HSE06 gives HfCaSb2 (No. 8) an atomic volume of 28 Å^3/atom.

BLYP predicts that LuBaO6I (No. 149) (biaxial ε∥ = +1%, (0001) plane) has an atomic volume of 18 Å^3/atom.

SCAN predicts that AuRb2F (No. 166) has an atomic volume of 30 Å^3/atom.

PET-OMat-S (machine-learned potential) predicts that InAgAuPd (No. 47) has an atomic volume of 18 Å^3/atom.

PBEsol predicts that TiSnS2Te2 (C2) has an atomic volume of 33 Å^3/atom.

r2SCAN gives Rh6Hf2C (No. 225) an atomic volume of 14 Å^3/atom.

PBEsol predicts that tetragonal FeSi2 (-2% axial strain in the [001] direction) has an atomic volume of 12 Å^3/atom. As measured, unstrained FeSi2 (P4/mmm) has a volume of 12.47 Å³/atom (diffraction).

r2SCAN gives ordered Na3AlAs0.5P1.5 (No. 8) an atomic volume of 23 Å^3/atom.